First-principles data

compound & symmetry & case & method & remark & result & experiment \\
\hline
trigonal AlBN$_{2}$(11$\bar{2}$0) & P3m1 & 8.6 Å slab & GGA-PBE & - & electron affinity 2.4 eV & - \\
orthorhombic PtCs$_{2}$H$_{3}$F$_{3}$(110) & Fmm2 & 9.3 Å slab & HSE & - & computed band gap 3.9 eV & - \\
rhombohedral InGaZnO$_{4}$ (indium gallium zinc oxide) & R3m & (11$\bar{2}$0)-oriented surface, 4.9 Å slab & r²SCAN+D3(BJ) & doubtful: the cells may differ in a second way, such as a distortion that only some of them made, so their differences needn't come from the stated change & ionization potential 5.9 eV & - \\
2H-germanium(10$\bar{1}$0) & - & film thickness: 10.4 Å, termination: H & HSE & - & computed band gap 1.4 eV & - \\
In3PAs2 & Imm2 & (100) surface, 4.3 Å film & GGA-PBEsol & - & computed band gap 1.6 eV & bulk In3PAs2 (alloy, F-43m): band gap 0.7 eV (0 K, transmission edge and photoluminescence) \\
tetragonal NbTe$_{4}$ (niobium tetratelluride) & P4/mcc & - & r²SCAN & - & volume 30 Å³ per atom & volume 28.88 Å³/atom (diffraction) \\
trigonal Ga$_{3}$AsSb$_{2}$ & P3m1 & Vac$_\text{Sb}^{0}$ center (site 1 of 2), supercell size: 24 atoms, reference: pure elements & LAK & doubtful: it includes the strain energy of another functional's geometry & formation energy 2.6 eV & - \\
trigonal Cr$_{2}$Mo$_{2}$CN$_{3}$ & P3m1 & W$_\text{Mo}$ center (next to 3 C and 3 N), 25% W doping & TPSS & - & density of states within about 0.4 eV of the Fermi level 0.494 states/eV per atom & - \\
rhombohedral ordered Cd$_{0.5}$Zn$_{0.5}$Te & R3m & - & PBEsol+D3(BJ) & - & computed band gap 0.5 eV & - \\
orthorhombic ZnMg$_{3}$S$_{3}$O & Amm2 & Vac$_\text{Zn}^{0}$ center, supercell size: 32 atoms, reference: pure elements & GGA-PBEsol & doubtful & formation energy 3.3 eV & - \\
tetragonal ordered HgS$_{0.8}$Se$_{0.2}$(100) & I$\bar{4}$m2 & 4.2 Å slab & GGA-PBEsol & - & mean distance to the nearest neighbour 2.474 Å; distance between the film's outermost nuclei 2.971 Å; shortest distance between two atoms 2.452 Å & - \\
RuTe2 & Pa-3 & Sb substituting for Ru, 1 in 8 & GGA-PBEsol & - & computed gap between filled and empty levels 0.000 eV & - \\